Relaxed structures from a DFT study of Au on Si's site in HfSiO4 (I41/amd)

They can include metastable forms and reference structures, such as a clean host or a free molecule. Learned potentials proposed many of the starting structures, and made any amorphous part.

A periodic cell (AuHf16O64Si15, net moment 1 μB), relaxed in DD-RSH-CAM with forces of up to 0.12 eV/Å left:
96
Lattice="6.5812 -6.5812 5.9708 6.5812 6.5812 5.9708 -6.5812 -6.5812 5.9708" pbc="T T T"
O -1.184 -1.598 2.631
O 1.209 -1.623 2.675
Si -0.006 -1.637 3.74
O 1.308 1.269 3.667
Hf 3.339 1.599 3.811
O 3.351 -0.473 4.144
O 3.294 -2.876 4.157
O -0.007 -2.873 4.785
O -0.095 -0.495 4.877
Hf -0.002 -4.944 5.22
Si 3.28 -1.663 5.221
O 4.448 -5.038 5.563
O -4.496 -4.875 5.618
O 2.07 -4.951 5.656
O -2.089 -4.93 5.665
O 4.536 1.63 5.669
O 2.13 1.66 5.763
O 2.067 -1.649 6.285
O 4.47 -1.592 6.298
Hf 6.543 -1.604 6.629
Si -3.314 -4.955 6.718
Si 3.306 -4.949 6.701
Hf -0.019 -1.673 6.714
Hf 6.593 4.925 6.709
O 6.211 -3.635 6.776
Si 3.352 1.646 6.776
O 6.74 -6.117 6.892
O 0.002 -6.142 7.113
O -0.005 -3.741 7.123
O 6.585 0.45 7.138
O 6.589 2.857 7.147
O -3.301 -6.168 7.777
O 3.345 -6.127 7.81
O -3.417 -3.778 7.832
O 3.319 -3.734 7.767
O 3.336 0.439 7.84
O 3.367 2.861 7.829
Hf -3.287 -8.238 8.202
Hf 3.307 -8.217 8.207
Si 0.01 -4.945 8.194
Au 6.891 -4.632 8.207
Hf 3.286 -1.649 8.21
Si 6.579 1.649 8.218
O -1.2 -8.187 8.573
O 1.223 -8.156 8.583
O 7.746 -1.779 8.581
O -1.223 -1.69 8.622
O 1.196 -1.669 8.611
O 5.356 -1.662 8.635
O -1.188 -4.938 9.274
O 1.219 -4.934 9.265
O 5.382 1.64 9.299
O 7.783 1.633 9.289
O 5.408 -4.783 9.52
Si 0.008 -8.172 9.635
Hf 3.288 -4.932 9.704
Si -0.007 -1.666 9.685
Si 6.569 -1.675 9.695
Hf 9.85 1.62 9.696
Hf 3.3 1.652 9.725
O 3.3 -9.415 10.106
O 3.299 -7.011 10.13
O 3.261 -2.855 10.107
O 9.876 -2.885 10.134
O 9.829 -0.484 10.086
O 3.27 -0.441 10.138
O 0.021 -9.394 10.649
O -0.009 -6.988 10.742
O -0.012 -0.453 10.735
O 6.595 -0.451 10.748
O 0.006 -2.862 10.773
O 6.649 -2.857 10.795
Hf -0.038 -11.49 11.092
Si 3.277 -8.226 11.193
Hf 0.024 -4.92 11.192
Si 3.283 -1.66 11.191
Si 9.879 -1.665 11.189
Hf 6.614 -4.981 11.292
O 4.49 -4.954 11.648
O 2.081 -4.936 11.61
O 2.058 -8.23 12.248
O 4.502 -1.672 12.244
O 4.459 -8.276 12.296
O 2.088 -1.681 12.276
O 8.69 -1.643 12.277
O 11.094 -1.644 12.253
Si 3.277 -4.95 12.698
Hf 6.594 -1.643 12.659
O 6.58 -6.162 13.134
O 6.59 -3.723 13.122
O 3.254 -6.166 13.761
O 3.274 -3.746 13.772
Hf 3.274 -8.249 14.175
Si 6.588 -4.936 14.176
O 5.363 -4.944 15.22
O 7.8 -4.934 15.231

A periodic cell (AuHf16O64Si15, charge -1), relaxed in DD-RSH-CAM with forces of up to 0.14 eV/Å left:
96
Lattice="6.5812 -6.5812 5.9708 6.5812 6.5812 5.9708 -6.5812 -6.5812 5.9708" pbc="T T T"
O 0.448 0.411 0.817
O -1.163 -1.553 2.607
O 1.231 -1.629 2.694
Si -0.002 -1.622 3.735
O 1.235 1.194 3.662
Hf 3.261 1.6 3.782
O 3.363 -0.472 4.136
O 3.313 -2.877 4.181
O -0.012 -2.863 4.778
O -0.152 -0.488 4.874
Hf -0.001 -4.936 5.224
Si 3.285 -1.651 5.225
O 4.449 -5.088 5.574
O -4.449 -4.785 5.576
O 2.074 -4.95 5.671
O -2.073 -4.924 5.672
O 4.515 1.632 5.657
O 2.115 1.685 5.748
O 2.059 -1.623 6.269
O 4.465 -1.574 6.315
Si -3.314 -4.935 6.715
Si 3.314 -4.938 6.715
Hf -0.032 -1.663 6.699
Hf 6.539 -1.676 6.665
Hf 6.626 4.968 6.67
O 6.132 -3.701 6.789
Si 3.338 1.661 6.764
O 0.006 -6.136 7.124
O -0.004 -3.737 7.125
O 6.574 0.434 7.144
O 6.589 2.856 7.143
O -3.306 -6.168 7.756
O 3.384 -6.099 7.842
O -3.384 -3.773 7.843
O 3.307 -3.706 7.757
O 3.32 0.456 7.835
O 3.365 2.88 7.818
Hf -3.282 -8.236 8.21
Hf 3.326 -8.192 8.213
Si 0.001 -4.937 8.209
Au 6.588 -4.931 8.21
Hf 3.282 -1.637 8.21
Si 6.582 1.645 8.211
O -1.19 -8.198 8.586
O 1.236 -8.153 8.602
O -1.234 -1.721 8.602
O 1.189 -1.676 8.586
O 7.744 -1.74 8.578
O 5.351 -1.662 8.664
O -1.21 -4.943 9.277
O 1.211 -4.928 9.277
O 5.382 1.649 9.295
O 7.78 1.64 9.296
O 5.348 -4.489 9.632
Si 0.017 -8.181 9.655
Si -0.017 -1.692 9.657
Si 6.583 -1.669 9.705
Hf 9.855 1.615 9.717
Hf 3.308 1.677 9.722
Hf 3.323 -4.894 9.754
O 3.334 -9.386 10.089
O 3.307 -6.989 10.146
O 9.857 -2.883 10.145
O 3.22 -2.82 10.105
O 9.83 -0.488 10.088
O 3.268 -0.414 10.151
O 0.038 -9.403 10.671
O -0.041 -0.469 10.672
O 6.595 -0.429 10.75
O -0.014 -7.003 10.762
O 0.013 -2.87 10.763
O 6.733 -2.804 10.845
Hf 0.001 -11.517 11.118
Si 3.277 -8.213 11.195
Hf 0.002 -4.937 11.196
Si 9.886 -1.66 11.196
Si 3.296 -1.64 11.195
Hf 6.58 -4.938 11.273
O 2.067 -4.923 11.629
O 4.468 -4.976 11.721
O 2.053 -8.243 12.244
O 4.522 -1.668 12.239
O 11.109 -1.63 12.246
O 4.449 -8.27 12.303
O 2.117 -1.717 12.284
O 8.714 -1.603 12.303
Si 3.244 -4.954 12.735
Hf 6.612 -1.629 12.673
O 6.576 -6.158 13.136
O 6.589 -3.715 13.135
O 3.216 -6.172 13.789
O 3.261 -3.747 13.804
Hf 3.256 -8.262 14.177
Si 6.581 -4.936 14.181
O 5.36 -4.943 15.227
O 7.803 -4.93 15.227

A periodic cell (AuHf16O64Si15, charge -2, net moment 1 μB), relaxed in DD-RSH-CAM with forces of up to 0.16 eV/Å left:
96
Lattice="6.5812 -6.5812 5.9708 6.5812 6.5812 5.9708 -6.5812 -6.5812 5.9708" pbc="T T T"
O -1.208 -1.619 2.656
O 1.215 -1.611 2.686
Si -0.01 -1.64 3.73
O 1.369 1.291 3.709
Hf 3.32 1.616 3.843
O 3.367 -0.47 4.15
O 3.291 -2.866 4.168
O -0.008 -2.879 4.78
O -0.073 -0.512 4.881
Hf -0.01 -4.946 5.224
Si 3.283 -1.653 5.225
O 4.425 -5.01 5.569
O -4.491 -4.898 5.628
O -2.095 -4.939 5.662
O 2.058 -4.945 5.67
O 4.53 1.639 5.684
O 2.119 1.684 5.81
O 2.07 -1.645 6.281
O 4.467 -1.57 6.3
Hf 6.553 -1.617 6.606
Si -3.312 -4.945 6.733
Si 3.297 -4.946 6.719
O 6.228 -3.568 6.74
Hf -0.014 -1.669 6.699
Hf 6.579 5.037 6.677
Si 3.348 1.654 6.794
O 6.576 -6.191 6.874
O -0.006 -6.143 7.118
O -0.011 -3.748 7.121
O 6.575 0.457 7.14
O 6.587 2.865 7.149
O -3.288 -6.162 7.781
O 3.318 -6.144 7.793
O -3.311 -3.743 7.813
O 3.326 -3.722 7.764
O 3.341 0.439 7.85
O 3.369 2.865 7.852
Hf -3.304 -8.217 8.213
Hf 3.314 -8.205 8.211
Si 0.018 -4.947 8.209
Au 7.066 -4.453 8.21
Hf 3.302 -1.659 8.207
Si 6.571 1.662 8.211
O -1.206 -8.177 8.57
O 1.221 -8.148 8.568
O -1.22 -1.712 8.593
O 1.204 -1.705 8.583
O 7.775 -1.667 8.608
O 5.356 -1.643 8.64
O -1.187 -4.943 9.28
O 1.221 -4.931 9.271
O 5.375 1.639 9.302
O 7.77 1.633 9.3
O 5.327 -4.942 9.546
Si 0.01 -8.17 9.626
Si -0.003 -1.696 9.649
Hf 3.393 -4.939 9.744
Si 6.574 -1.668 9.688
Hf 3.283 1.649 9.732
Hf 9.849 1.631 9.72
O 3.29 -9.426 10.124
O 3.275 -7.027 10.135
O 9.868 -2.866 10.13
O 3.272 -2.846 10.117
O 9.851 -0.47 10.106
O 3.27 -0.442 10.137
O 0.039 -9.399 10.61
O -0.01 -0.463 10.64
O -0.005 -6.988 10.736
O 0.002 -2.868 10.751
O 6.62 -2.846 10.792
O 6.58 -0.451 10.758
Hf -0.047 -11.536 11.18
Si 3.278 -8.231 11.198
Hf 6.563 -4.985 11.211
Hf 0.029 -4.909 11.196
Si 3.284 -1.653 11.195
Si 9.868 -1.659 11.193
O 2.068 -4.935 11.64
O 4.474 -4.947 11.751
O 2.071 -8.231 12.261
O 4.467 -8.248 12.285
O 2.091 -1.664 12.273
O 4.495 -1.666 12.254
O 11.072 -1.661 12.256
O 8.674 -1.647 12.267
Si 3.241 -4.94 12.742
Hf 6.586 -1.654 12.659
O 6.572 -6.167 13.135
O 6.574 -3.718 13.132
O 3.224 -6.157 13.799
O 3.232 -3.732 13.808
Hf 3.272 -8.246 14.18
Si 6.579 -4.939 14.181
O 5.351 -4.946 15.227
O 7.8 -4.944 15.23

A periodic cell (AuHf16O64Si15, charge -3), relaxed in DD-RSH-CAM with forces of up to 0.24 eV/Å left:
96
Lattice="6.5812 -6.5812 5.9708 6.5812 6.5812 5.9708 -6.5812 -6.5812 5.9708" pbc="T T T"
O -1.218 -1.618 2.683
O 1.214 -1.64 2.659
Si 0.01 -1.65 3.722
Hf 3.179 1.641 3.786
O 3.28 -2.849 4.16
O 3.324 -0.453 4.157
O -0.001 -2.893 4.771
O 0.095 -0.538 4.885
Hf 0.01 -4.958 5.218
Si 3.293 -1.648 5.224
O -4.426 -4.957 5.573
O 2.088 -4.962 5.639
O 4.471 -4.904 5.62
O -2.06 -4.944 5.666
O 4.521 1.647 5.678
O 2.111 1.652 5.801
O 4.493 -1.656 6.294
O 2.101 -1.636 6.302
Hf 6.588 -1.641 6.614
Si -3.297 -4.939 6.721
Si 3.294 -4.926 6.73
Hf 0.008 -1.671 6.693
Hf 6.586 5.045 6.656
O 6.844 -3.569 6.775
Si 3.347 1.653 6.778
O 6.693 -6.228 6.852
O 0.005 -6.148 7.117
O 0.016 -3.754 7.118
O 6.6 0.457 7.124
O 6.578 2.859 7.143
O -3.309 -6.151 7.775
O 3.273 -6.148 7.776
O -3.316 -3.718 7.767
O 3.141 -3.706 7.77
O 3.347 0.437 7.833
O 3.358 2.863 7.84
Hf -3.317 -8.202 8.206
Hf 3.303 -8.2 8.212
Si -0.009 -4.954 8.21
Hf 3.3 -1.658 8.204
Si 6.589 1.654 8.2
Au 5.898 -4.385 8.252
O -1.223 -8.161 8.566
O 1.202 -8.177 8.566
O -1.223 -1.723 8.564
O 1.203 -1.694 8.582
O 7.792 -1.645 8.635
O 5.357 -1.542 8.625
O 1.188 -4.967 9.288
O -1.215 -4.936 9.266
O 5.39 1.627 9.291
O 7.784 1.629 9.291
Si -0.011 -8.179 9.625
O 7.871 -5.012 9.555
Si -0.018 -1.702 9.633
O 5.196 -5.447 9.701
Si 6.569 -1.665 9.679
Hf 3.304 1.641 9.719
Hf 9.88 1.648 9.724
Hf 3.302 -4.943 9.784
O 3.292 -9.438 10.131
O 3.169 -7.046 10.118
O 3.306 -2.844 10.104
O 9.882 -2.842 10.119
O 3.277 -0.45 10.121
O 9.884 -0.444 10.117
O -0.029 -9.407 10.606
O -0.037 -0.466 10.61
O -0.008 -6.998 10.733
O -0.003 -2.877 10.73
O 6.544 -2.84 10.79
O 6.592 -0.454 10.763
Hf 0.042 -11.549 11.229
Si 3.28 -8.227 11.188
Hf 6.614 -4.997 11.155
Hf -0.017 -4.919 11.188
Si 3.295 -1.653 11.187
Si 9.874 -1.645 11.189
O 2.062 -4.928 11.641
O 4.471 -4.816 11.776
O 4.5 -8.213 12.236
O 2.096 -1.69 12.248
O 2.102 -8.176 12.272
O 8.668 -1.657 12.253
O 4.492 -1.642 12.258
O 11.067 -1.646 12.266
Hf 6.577 -1.664 12.654
Si 3.241 -4.906 12.751
O 6.576 -6.165 13.123
O 6.602 -3.713 13.136
O 3.248 -6.138 13.792
O 3.202 -3.712 13.829
Hf 3.263 -8.24 14.169
Si 6.581 -4.94 14.177
O 7.808 -4.955 15.227
O 5.353 -4.941 15.219

A periodic cell (AuHf16O64Si15, net moment 1 μB), relaxed in HSE06 with forces of up to 0.12 eV/Å left:
96
Lattice="6.5812 -6.5812 5.9708 6.5812 6.5812 5.9708 -6.5812 -6.5812 5.9708" pbc="T T T"
O -1.191 -1.589 2.629
O 1.216 -1.612 2.673
Si -0.007 -1.633 3.74
O 1.304 1.259 3.665
Hf 3.345 1.604 3.802
O 3.355 -0.464 4.141
O 3.294 -2.881 4.156
O -0.008 -2.879 4.784
O -0.1 -0.485 4.881
Hf -0.002 -4.944 5.22
Si 3.281 -1.661 5.221
O 4.457 -5.043 5.56
O -4.505 -4.877 5.613
O 2.065 -4.951 5.657
O -2.084 -4.927 5.663
O 4.543 1.632 5.662
O 2.12 1.661 5.753
O 2.061 -1.648 6.286
O 4.479 -1.588 6.3
Hf 6.548 -1.598 6.638
Si -3.318 -4.955 6.716
Si 3.31 -4.95 6.701
Hf -0.019 -1.673 6.711
Hf 6.593 4.941 6.709
O 6.201 -3.638 6.776
Si 3.351 1.647 6.77
O 6.723 -6.116 6.89
O 0.003 -6.15 7.111
O -0.001 -3.735 7.12
O 6.587 0.447 7.139
O 6.59 2.87 7.146
O -3.3 -6.174 7.779
O 3.354 -6.134 7.812
O -3.422 -3.771 7.833
O 3.331 -3.727 7.769
O 3.337 0.433 7.836
O 3.368 2.869 7.825
Hf -3.286 -8.24 8.205
Hf 3.307 -8.217 8.208
Si 0.017 -4.945 8.194
Au 6.869 -4.655 8.206
Hf 3.284 -1.647 8.207
Si 6.579 1.655 8.218
O -1.206 -8.187 8.576
O 1.231 -8.156 8.587
O 7.753 -1.784 8.579
O -1.232 -1.695 8.62
O 1.203 -1.672 8.606
O 5.35 -1.662 8.633
O -1.191 -4.936 9.274
O 1.232 -4.934 9.266
O 5.373 1.641 9.301
O 7.789 1.637 9.292
O 5.408 -4.801 9.522
Si 0.009 -8.173 9.642
Hf 3.302 -4.932 9.705
Si -0.007 -1.671 9.682
Si 6.569 -1.679 9.696
Hf 9.85 1.62 9.698
Hf 3.3 1.653 9.722
O 3.3 -9.423 10.104
O 3.302 -7.005 10.13
O 3.264 -2.86 10.104
O 9.874 -2.89 10.131
O 9.825 -0.477 10.084
O 3.271 -0.432 10.135
O 0.022 -9.404 10.659
O -0.006 -6.981 10.749
O -0.012 -0.447 10.728
O 6.597 -0.445 10.749
O 0.007 -2.867 10.777
O 6.648 -2.867 10.8
Hf -0.034 -11.5 11.089
Si 3.279 -8.228 11.193
Hf 0.027 -4.917 11.192
Si 3.285 -1.658 11.191
Si 9.878 -1.664 11.19
Hf 6.605 -4.978 11.295
O 2.076 -4.936 11.607
O 4.496 -4.954 11.655
O 4.51 -1.672 12.247
O 4.466 -8.281 12.298
O 2.052 -8.231 12.251
O 2.083 -1.679 12.278
O 8.683 -1.642 12.28
O 11.1 -1.64 12.254
Si 3.272 -4.95 12.701
Hf 6.595 -1.644 12.663
O 6.577 -6.172 13.136
O 6.589 -3.714 13.125
O 3.248 -6.175 13.763
O 3.271 -3.739 13.776
Hf 3.273 -8.25 14.175
Si 6.587 -4.937 14.176
O 5.353 -4.947 15.218
O 7.809 -4.935 15.228

A periodic cell (AuHf16O64Si15, net moment 1 μB), relaxed in DD-RSH-CAM with forces of up to 0.11 eV/Å left:
96
Lattice="6.5812 -6.5812 5.9708 6.5812 6.5812 5.9708 -6.5812 -6.5812 5.9708" pbc="T T T"
O -1.168 -1.558 2.611
O 1.218 -1.619 2.671
Si 0 -1.628 3.732
Hf 3.314 1.615 3.774
O 3.336 -0.458 4.142
O 3.305 -2.866 4.163
O -0.008 -2.863 4.776
O -0.101 -0.479 4.863
Hf 0.001 -4.94 5.22
Si 3.291 -1.652 5.221
O 4.463 -5.044 5.578
O -4.46 -4.839 5.58
O 2.081 -4.952 5.664
O -2.076 -4.93 5.666
O 4.521 1.633 5.652
O 2.12 1.665 5.732
O 2.077 -1.638 6.279
O 4.485 -1.607 6.3
Si -3.311 -4.939 6.71
Si 3.315 -4.942 6.71
Hf -0.019 -1.67 6.697
Hf 6.559 -1.628 6.667
Hf 6.609 4.908 6.67
O 6.919 -6.152 6.798
O 6.242 -3.725 6.792
Si 3.338 1.651 6.756
O 0.006 -6.139 7.118
O -0.001 -3.742 7.118
O 6.579 0.436 7.142
O 6.587 2.844 7.141
O -3.319 -6.157 7.771
O 3.384 -6.111 7.83
O -3.38 -3.771 7.831
O 3.323 -3.725 7.771
O 3.332 0.445 7.823
O 3.361 2.865 7.812
Hf -3.284 -8.236 8.205
Hf 3.315 -8.21 8.208
Si 0.002 -4.941 8.196
Au 6.592 -4.932 8.206
Hf 3.288 -1.645 8.207
Si 6.584 1.64 8.216
O -1.194 -8.192 8.589
O 1.227 -8.163 8.599
O -1.222 -1.717 8.601
O 1.198 -1.689 8.59
O 5.368 -1.681 8.641
O 7.754 -1.742 8.582
O -1.202 -4.944 9.271
O 1.206 -4.936 9.27
O 5.384 1.643 9.294
O 7.782 1.637 9.294
O 7.799 -5.281 9.62
O 5.372 -4.605 9.614
Si 0.012 -8.186 9.655
Hf 3.27 -4.917 9.745
Si -0.008 -1.694 9.657
Si 6.585 -1.672 9.702
Hf 9.854 1.621 9.712
Hf 3.313 1.661 9.716
O 3.325 -9.399 10.091
O 3.302 -7 10.138
O 9.866 -2.881 10.137
O 3.251 -2.843 10.112
O 9.842 -0.483 10.09
O 3.28 -0.434 10.133
O 0.026 -9.404 10.68
O -0.021 -0.476 10.684
O 6.594 -0.438 10.747
O -0.006 -7.003 10.759
O 0.01 -2.877 10.761
O 6.686 -2.822 10.833
Hf 0.002 -11.519 11.064
Si 3.283 -8.221 11.191
Hf 0.003 -4.941 11.192
Si 9.884 -1.66 11.191
Si 3.295 -1.648 11.191
Hf 6.585 -4.942 11.32
O 2.066 -4.932 11.623
O 4.468 -4.963 11.7
O 2.061 -8.24 12.244
O 4.508 -1.662 12.249
O 11.105 -1.641 12.245
O 4.461 -8.264 12.292
O 2.1 -1.692 12.27
O 8.707 -1.618 12.292
Si 3.249 -4.951 12.726
Hf 6.602 -1.631 12.669
O 6.579 -6.161 13.135
O 6.589 -3.721 13.134
O 3.226 -6.166 13.782
O 3.254 -3.744 13.792
Hf 3.27 -8.253 14.174
Si 6.584 -4.94 14.177
O 5.364 -4.945 15.22
O 7.803 -4.935 15.219

A periodic cell (AuHf16O64Si15, charge +1), relaxed in DD-RSH-CAM with forces of up to 0.10 eV/Å left:
96
Lattice="6.5812 -6.5812 5.9708 6.5812 6.5812 5.9708 -6.5812 -6.5812 5.9708" pbc="T T T"
O -1.199 -1.634 2.626
O 1.202 -1.609 2.665
Si -0.018 -1.628 3.729
Hf 3.506 1.556 3.667
O 1.51 1.389 3.986
O 3.276 -2.869 4.132
O 3.372 -0.467 4.138
O -0.012 -2.863 4.779
O -0.104 -0.479 4.863
Hf -0.001 -4.931 5.221
Si 3.283 -1.667 5.209
O -4.533 -5.005 5.564
O 4.463 -4.963 5.573
O 2.082 -4.95 5.639
O 4.431 1.596 5.599
O -2.123 -4.868 5.7
O 1.945 1.904 6.058
O 2.07 -1.628 6.272
O 4.474 -1.639 6.288
Hf 6.541 -1.61 6.637
Si -3.39 -5.006 6.674
Si 3.313 -4.946 6.691
Hf -0.018 -1.664 6.704
Hf 6.569 4.855 6.7
O 6.598 -6.237 6.833
Si 3.4 1.654 6.814
O 6.465 -3.645 6.868
O 0.047 -6.136 7.104
O 0.062 -3.731 7.104
O 6.55 0.444 7.119
O 6.547 2.812 7.137
O -3.249 -6.172 7.775
O 3.353 -6.139 7.779
O -3.782 -3.853 7.807
O 3.332 -3.741 7.766
O 3.338 0.426 7.819
O 3.424 2.855 7.85
Hf -3.294 -8.279 8.188
Hf 3.303 -8.213 8.195
Si 0.121 -4.934 8.167
Hf 3.286 -1.663 8.205
Si 6.56 1.618 8.226
Au 7.238 -4.39 8.425
O -1.209 -8.176 8.568
O 1.214 -8.185 8.582
O -1.23 -1.704 8.615
O 1.192 -1.663 8.607
O 7.761 -1.656 8.616
O 5.355 -1.644 8.618
O -1.095 -4.899 9.227
O 1.299 -4.942 9.26
O 5.369 1.616 9.316
O 7.776 1.627 9.279
O 5.572 -4.873 9.355
Si -0.005 -8.179 9.634
Hf 3.377 -4.938 9.65
Si -0.013 -1.663 9.683
Si 6.55 -1.637 9.698
Hf 3.279 1.637 9.726
Hf 9.847 1.62 9.706
O 3.254 -9.43 10.112
O 3.329 -7.019 10.114
O 3.292 -2.872 10.095
O 9.905 -2.916 10.076
O 3.277 -0.457 10.127
O 9.848 -0.492 10.092
O -0.027 -9.389 10.672
O -0.018 -6.981 10.726
O -0.013 -0.448 10.737
O 0.002 -2.875 10.763
O 6.582 -2.833 10.792
O 6.564 -0.43 10.767
Hf -0.051 -11.471 11.12
Si 3.271 -8.231 11.185
Hf 0.063 -4.936 11.187
Si 3.281 -1.676 11.182
Si 9.876 -1.709 11.164
Hf 6.483 -4.958 11.287
O 4.44 -4.959 11.597
O 2.059 -4.945 11.612
O 2.054 -8.188 12.244
O 11.079 -1.701 12.237
O 4.44 -8.321 12.306
O 2.083 -1.707 12.266
O 4.487 -1.67 12.25
O 8.682 -1.686 12.252
Si 3.25 -4.955 12.686
Hf 6.583 -1.636 12.652
O 6.515 -6.157 13.129
O 6.488 -3.722 13.127
O 3.265 -6.164 13.754
O 3.274 -3.76 13.76
Hf 3.253 -8.199 14.172
Si 6.549 -4.937 14.183
O 5.342 -4.947 15.242
O 7.787 -4.911 15.2

A periodic cell (AuHf16O64Si15, charge -2, atomic moments summing to 0.9 μB), relaxed in r2SCAN with forces of up to 0.21 eV/Å left:
96
Lattice="6.5812 -6.5812 5.9708 6.5812 6.5812 5.9708 -6.5812 -6.5812 5.9708" pbc="T T T"
O -1.226 -1.611 2.683
O 1.219 -1.622 2.652
Si 0.011 -1.638 3.732
Hf 3.184 1.642 3.759
O 3.291 -2.855 4.148
O 3.31 -0.434 4.161
O 0.011 -2.892 4.783
O 0.083 -0.505 4.892
Hf 0.013 -4.949 5.225
Si 3.304 -1.65 5.228
O -4.431 -5.018 5.557
O 4.509 -4.896 5.624
O -2.043 -4.946 5.666
O 2.088 -4.941 5.654
O 4.521 1.649 5.659
O 2.089 1.638 5.762
O 2.104 -1.665 6.32
O 4.524 -1.658 6.297
Hf 6.611 -1.614 6.617
Si -3.297 -4.946 6.717
Si 3.317 -4.943 6.731
Hf 0.014 -1.667 6.704
Hf 6.587 5.044 6.686
O 6.978 -3.558 6.756
Si 3.334 1.645 6.762
O 6.611 -6.188 6.896
O 0.009 -6.156 7.115
O 0.013 -3.735 7.117
O 6.591 0.452 7.132
O 6.577 2.883 7.146
O -3.314 -6.155 7.796
O 3.285 -6.17 7.785
O -3.325 -3.709 7.764
O 3.287 -3.729 7.816
O 3.351 0.415 7.822
O 3.345 2.863 7.834
Hf -3.311 -8.206 8.207
Hf 3.3 -8.216 8.216
Si -0.02 -4.947 8.208
Au 6.077 -4.431 8.21
Hf 3.304 -1.659 8.212
Si 6.594 1.666 8.211
O -1.232 -8.15 8.571
O 1.216 -8.181 8.572
O -1.218 -1.699 8.586
O 1.231 -1.705 8.597
O 5.375 -1.641 8.603
O 7.817 -1.639 8.634
O -1.238 -4.93 9.273
O 1.194 -4.945 9.286
O 5.382 1.634 9.302
O 7.802 1.638 9.305
O 7.834 -4.966 9.523
Si -0.01 -8.175 9.634
O 5.204 -5.333 9.663
Si 0.001 -1.688 9.657
Si 6.589 -1.671 9.688
Hf 3.312 1.631 9.719
Hf 9.885 1.65 9.728
Hf 3.26 -4.963 9.803
O 3.289 -9.46 10.137
O 3.202 -7.039 10.113
O 3.305 -2.878 10.123
O 9.888 -2.857 10.111
O 3.312 -0.457 10.1
O 9.895 -0.43 10.132
O -0.044 -9.42 10.622
O 0.002 -6.981 10.747
O 0.008 -0.442 10.655
O -0.003 -2.875 10.76
O 6.542 -2.863 10.794
O 6.588 -0.442 10.765
Hf 0.056 -11.532 11.191
Si 3.296 -8.231 11.195
Hf 6.596 -4.99 11.198
Hf -0.027 -4.907 11.194
Si 3.296 -1.658 11.191
Si 9.881 -1.654 11.196
O 2.046 -4.938 11.644
O 4.485 -4.892 11.769
O 4.525 -8.224 12.252
O 2.104 -8.137 12.276
O 2.08 -1.663 12.258
O 8.657 -1.668 12.258
O 11.085 -1.661 12.28
O 4.502 -1.644 12.27
Hf 6.577 -1.657 12.66
Si 3.24 -4.925 12.757
O 6.592 -6.178 13.131
O 6.59 -3.705 13.127
O 3.246 -6.152 13.818
O 3.215 -3.702 13.82
Hf 3.281 -8.236 14.173
Si 6.584 -4.938 14.18
O 5.351 -4.943 15.233
O 7.825 -4.945 15.229
